Computed values

According to PET-MAD-S 1.6 (machine-learned potential), NbTiGe$_{2}$Si$_{2}$ (F222, orthorhombic) (+1% [010] uniaxial strain) has an energy relative to the unstrained cell of 0.992 meV/atom and a uniaxial stress, positive in tension of 2.049 GPa.
According to PBE, CrSi$_{2}$ (Fm$\bar{3}$m, cubic) has a density of 3.931 g/cm³, a mean distance to the nearest neighbour of 2.457 Å, a lattice constant a of 5.675 Å and a shortest distance from Cr to another atom of 2.457 Å. In experiments on CrSi2 (C40, P6222), the density is 4910 kg/m³.
According to PBEsol, rock-salt LaSb has a density of states within about 0.2 eV of the Fermi level of 0.153 states/eV per atom, a mean Fermi velocity of 5.153 10⁵ m/s, a shear modulus (Hill average) of 31.30 GPa, a Young's modulus (Hill average) of 79.53 GPa, an elastic constant C11 of 145.1 GPa and an elastic constant C12 of 14.06 GPa.
According to MACE-MPA-0 (machine-learned potential), ZnO (-0.8% [1$\bar{1}$00] uniaxial strain) has a lowest optical phonon at the zone centre (negative if imaginary) of 92.49 cm⁻¹.
At the PET-OMat-S (machine-learned potential) level, TaW2Mo (C2/c) shows a shear modulus (Hill average) of 101.4 GPa, a Young's modulus (Hill average) of 269.1 GPa, a highest zone-centre vibration of the computed cell of 239.8 cm⁻¹, an energy relative to the C2/m order with 44% unlike pairs of 0.114 meV/atom, a Poisson's ratio (Hill average) of 0.327 and a longitudinal speed of sound in a polycrystal of 4.931 km/s.
At the HSE06@PBE level, NbTaAl$_{2}$N$_{4}$O$_{2}$ (P1, triclinic) (under biaxial strain of -1% in the (001) plane) shows a calculated band gap of 4.33 eV.
According to rev-vdW-DF2, 4H-ZnS (P63mc starting geometry (form 2)) has a calculated smallest direct gap of 2.165 eV. Measurements on it find a band gap of 3.85 eV (4H).
At the PBEsol level, AlB$_{2}$N$_{3}$ (P6$_{3}$mc, hexagonal) shows a calculated band gap of 3.61 eV.
According to PBE, Ag$_{2}$LiGe (Fm$\bar{3}$m, cubic) has a volume of 16.6 Å³ per atom. In experiments on it, the volume is 15.82 Å³/atom (diffraction).
According to PET-OMat-S (machine-learned potential), ordered PtGe$_{0.25}$Si$_{0.75}$ (Pm, monoclinic) (under biaxial strain of -1.2% in the (100) plane) has a volume of 15.6 Å³ per atom.
At the GW (G0W0 from PBE) level, ordered Sn$_{0.25}$Si$_{0.75}$C (P$\bar{4}$3m, cubic) (+1% equibiaxial strain in (111), other strain components zero) shows a calculated band gap of 2.40 eV.
At the GFN1-xTB (tight binding) level, SnGe (R-3m) shows a bulk modulus of 54 GPa.
At the WC level, ordered Ga$_{0.5}$Al$_{0.5}$N (P4/mmm, tetragonal) (under biaxial strain of +0.8% in the (001) plane) shows a volume of 9.0 Å³ per atom.
At the PET-OMat-S (machine-learned potential) level, Ga$_{3}$P$_{2}$Sb (I$\bar{4}$m2, tetragonal) (at the lattice parameters of Ga$_{3}$As$_{2}$Sb) shows a bulk modulus of 41 GPa.
According to HSE06+D3(BJ), α-BeSO$_{4}$ has a calculated smallest direct gap of 9.210 eV.
According to PBEsol, V (Im-3m) has a density of states within about 0.2 eV of the Fermi level of 1.714 states/eV per atom, a mean Fermi velocity of 4.092 10⁵ m/s and a melting point of 2182 K. As measured, it has a melting point of 1900 °C (high purity).
At the PW91 level, CrMoN2 (P-3m1) (+2% biaxial strain in the (0001) plane, other dimensions held) shows a density of states within about 0.2 eV of the Fermi level of 0.690 states/eV per atom and a mean Fermi velocity of 4.240 10⁵ m/s.
At the r2SCAN+rVV10 level, Co$_{3}$NiSiPb (P3m1, trigonal) (-1.5% [0001] uniaxial strain) shows a density of states within about 0.2 eV of the Fermi level of 0.692 states/eV per atom, a spin polarisation near the Fermi level of -54.80 % and a largest spin moment on one atom of 1.360 μB.
At the LDA level, wurtzite GaAs (under biaxial strain of -2.4% in the (0001) plane) shows an energy relative to the unstrained cell of 14.71 meV/atom and a mean in-plane stress, positive in tension of -4.614 GPa.
According to PBEsol, ordered Sc$_{0.5}$Al$_{0.5}$N (P3m1, trigonal) (at the lattice parameters of InAlN$_{2}$) has an elastic constant C33 of 227.8 GPa, an elastic constant C44 of 54.01 GPa, a Poisson's ratio (Hill average) of 0.290, a longitudinal speed of sound in a polycrystal of 8.418 km/s, a transverse speed of sound in a polycrystal of 4.579 km/s and an elastic Debye temperature of 648.2 K.
According to revPBE, Ge$_{4}$S$_{2}$SeTe (I$\bar{4}$m2, tetragonal) (external pressure of 8 GPa) has a calculated band gap of 0.00 eV.
According to r2SCAN, Ti$_{2}$TaC$_{2}$Si (P$\bar{6}$m2, hexagonal) has a lattice constant a of 3.104 Å, a lattice constant c of 17.66 Å, a density of 7.412 g/cm³, a mean distance to the nearest neighbour of 2.233 Å, a shortest distance from Si to its first shell of neighbours of 2.658 Å and a longest distance from Si to its first shell of neighbours of 2.693 Å.
At the PBE0 level, ordered CdS$_{0.5}$Se$_{0.5}$ (Pmn2$_{1}$, orthorhombic) (+1.2% shear deformation between [100] and [010]) shows a calculated smallest direct gap of 2.418 eV.
At the GFN1-xTB (tight binding) level, InN (under biaxial strain of +0.75% in the (10$\bar{1}$0) plane) shows a volume of 17.6 Å³ per atom. In experiments on unstrained InN (P63mc), the volume is 15.39 Å³/atom (diffraction).
According to LDA, SnZrPb$_{2}$O$_{6}$ (R3m, rhombohedral) (external pressure of 7.5 GPa) has a lattice constant a of 5.699 Å, a lattice constant c of 14.07 Å, a density of 9.063 g/cm³, a mean distance to the nearest neighbour of 2.087 Å, a shortest distance from Pb to its first shell of neighbours of 2.443 Å and a longest distance from Pb to its first shell of neighbours of 2.478 Å.
According to PBEsol, HfZrO4 (P21212) has a hole mass (harmonic mean over directions) of 2.386 m_e.
At the HSE06 level, zircon-type ScPO4 (I41/amd) (+0.5% biaxial strain in the (001) plane) shows a calculated band gap of 6.70 eV. As measured, unstrained ScPO4 (I41/amd) has a band gap of 7.2 eV.
According to rigid-ion Morse (force field), tetragonal TiBaO$_{3}$ (P4mm, tetragonal) (under biaxial strain of +3% in the (100) plane) (remark: doubtful) has a volume of 13.2 Å³ per atom. As measured, unstrained TiBaO3 (P4mm) has a volume of 12.85 Å³/atom (diffraction).
According to PBEsol, Bi$_{2}$In$_{2}$Li$_{3}$ (C2/m, monoclinic) has a formation energy of -0.20 eV per atom.
At the r2SCAN level, Pt shows a volume of 15.3 Å³ per atom. In the lab, it shows a volume of 15.09 Å³/atom (diffraction).
According to MACE-MPA-0 (machine-learned potential), Mg2CdZn3O6 (P3m1) (remark: without LO-TO splitting) has a highest zone-center phonon of 530 cm⁻¹.
According to CHGNet 0.3.0 (machine-learned potential), Zn$_{5}$MgSe$_{6}$ (P3m1, trigonal) has a volume of 24.2 Å³ per atom.